First-principles data

At the r²SCAN-L level, AgPt3 [Pmmm] shows a volume of 16 Å³/atom. Measurements on AgPt3 (Pm-3m) find a volume of 14.83 Å³/atom (diffraction).